{"formula": "TlScTiO4", "sg": "P4/nmm", "case": "(001) surface", "xc": "band alignment in G0W0 (on r²SCAN's bands)", "remark": "the crystal distorts in a learned potential", "ionisation energy of the most stable surface (G₀W₀) [eV]": 5.16, "depth of the G0W0 quasiparticle conduction band edge below the vacuum level [eV]": 1.96}
{"formula": "Hf₅Si₃N", "sg": "P6₃/mcm", "xc": "r2SCAN", "elongation of the equilibrium crystal shape": 1, "flatness of the Wulff construction": 1.12, "relative area of the most exposed facet family in the Wulff construction [%]": 47, "weighted surface energy of the Wulff shape [J/m²]": 2.13, "formation energy of a 5 nm nanoparticle [eV/atom]": -0.831, "sphericity of the Wulff shape": 0.96}
{"formula": "Li₂In₂SiS₆", "sg": "Cc", "xc": "r²SCAN+rVV10", "volume [Å3/atom]": 22, "experiment": "volume = 21.87 Å³/atom (296 K, diffraction)"}
{"formula": "SrSeO₄", "sg": "I4₁/a", "case": "(001) surface", "xc": "r2SCAN", "surface energy γ [J/m²]": 0.5}
{"formula": "Nb₅Al", "sg": "Cmmm", "xc": "r2SCAN", "bulk modulus B0 [GPa]": 167}
{"formula": "Pd6Al", "sg": "R-3m", "case": "(10-10) surface", "xc": "r²SCAN+rVV10", "surface energy γ [J/m²]": 1.9}
{"formula": "CaScSb", "sg": "I4/mmm", "xc": "r²SCAN+rVV10", "G-modulus [GPa]": 35, "Young's modulus [GPa]": 86}
{"formula": "In₂SbP", "sg": "I4̄2d", "case": "temperature: 300, bands: hse06, carriers: electrons, doping: 19", "xc": "phonons at Γ and the response to a field (r²SCAN)", "static relative permittivity supplied to AMSET": 15.5, "effective polar-mode energy Epo [meV]": 31}
{"formula": "AlB2-type ZrB2", "sg": "P6/mmm", "xc": "r2SCAN", "ΔEf [eV/atom]": -1.1, "experiment": "formation enthalpy = -324 kJ/mol (298 K)"}
{"formula": "Ni3IrSi2", "sg": "Pmc21", "xc": "r2SCAN", "G-modulus [GPa]": 77, "Young's modulus [GPa]": 208}
{"formula": "Ta₂Ni₃Ru₃", "sg": "P6̄m2", "case": "(0001) surface", "xc": "r2SCAN", "surface energy γ [J/m²]": 2.5}
{"formula": "Ti2MnFe3", "sg": "P63/mmc", "xc": "r2SCAN", "average vacancy-set energy [eV]": 2.14}
{"formula": "SrMgHf₇O₁₆", "sg": "P1", "xc": "PBE0", "theoretical minimum direct band gap [eV]": 6.36, "volumetric mass density [g/cm³]": 8.70, "formation energy ΔEcp relative to the most competing phases [meV atom⁻¹]": 61}
{"formula": "Fe₂Ga₃", "sg": "P3̄m1", "xc": "PBEsol", "total magnetic moment per atom [Bohr magnetons per atom]": 0.0}
{"formula": "Tl₂Re₃Se₆", "sg": "C2/c", "xc": "HSE06", "theoretical band gap [eV]": 1.5}
{"formula": "Hf₄In₅Al", "sg": "P4/m", "case": "(120) surface", "xc": "r²SCAN+rVV10", "E_vac − EF [eV]": 4.2}
{"formula": "CaCu₄Si₃", "sg": "P4/mmm", "xc": "r2SCAN", "γ (most stable face and termination) [J/m²]": 1.08}
{"formula": "BaSr₃Ti₄O₁₂", "sg": "I4mm", "case": "Rh substituting for Ti", "xc": "the study of a defect (r²SCAN, along one configuration coordinate)", "full width at half height of the defect luminescence band at 300 K [eV]": 0.56, "Huang–Rhys parameter S of the defect center": 8.1}
{"formula": "Chevrel phase HoMo₆Se₈", "case": "(213̄1) surface", "xc": "r2SCAN", "remark": "perhaps lowered by a distortion", "surface energy γ [J/m²]": 0.5}
{"formula": "HoAgTe₂", "sg": "P4̄2₁m", "xc": "r²SCAN+rVV10", "bulk modulus B0 [GPa]": 49}
{"formula": "AgZn₃InS₅", "sg": "P1", "xc": "r²SCAN+rVV10", "G-modulus [GPa]": 25, "Young's modulus [GPa]": 67}
{"formula": "TaNb3C4", "sg": "Cmmm", "case": "dilute Pb solute", "xc": "r2SCAN", "solution energy of Pb relative to its pure element [eV]": 6.31, "dissolution energy of lead at saturation [eV]": 6.31, "relaxation volume of the Pb solute [Å³]": 8.7}
{"formula": "Mn₄Fe₃Al", "sg": "R3̄m", "xc": "r2SCAN", "total magnetic moment per atom [Bohr magnetons per atom]": 1.6}
{"formula": "Er₂ZnGe₃", "sg": "Pnma", "xc": "r2SCAN", "volume [Å3/atom]": 20}
{"formula": "η2-CuAl", "case": "(010) surface", "xc": "r2SCAN", "remark": "on (010), N next to Al and Cu, H to Al", "r²SCAN co-adsorption energy of adjacent NH₃ fragments [eV]": -0.73}
{"formula": "BaAl₂O(BO₃)₂", "sg": "R32", "xc": "DD-r²SCANH with spin-orbit coupling", "theoretical band gap [eV]": 8.8, "experiment": "optical gap = 6.19 eV"}
{"formula": "YSc3O6", "sg": "P21/m", "xc": "r2SCAN", "elongation of the equilibrium crystal shape": 1.18, "flatness of the Wulff construction": 1.02, "relative area of the most exposed facet family in the Wulff construction [%]": 30, "weighted surface energy of the Wulff shape [J/m²]": 1.377, "formation energy of a 5 nm nanoparticle [eV/atom]": -3.691, "sphericity of the Wulff shape": 0.92}
{"formula": "NbAs₂", "sg": "C2/m", "xc": "r2SCAN", "ΔEf [eV/atom]": -0.6}
{"formula": "Sm2W3Si4", "sg": "P21/c", "case": "(011) surface", "xc": "r2SCAN", "E_vac − EF [eV]": 3.4}
{"formula": "Hf₃As", "sg": "C2/c", "case": "(111) surface", "xc": "r2SCAN", "surface energy γ [J/m²]": 1.9}
{"formula": "La₂Ir₃Ge₅", "sg": "Ibam", "case": "(021) surface", "xc": "r2SCAN", "E_vac − EF [eV]": 4.0}
{"formula": "La₃CuSiSe₇", "sg": "P6₃", "xc": "r2SCAN", "volume [Å3/atom]": 26}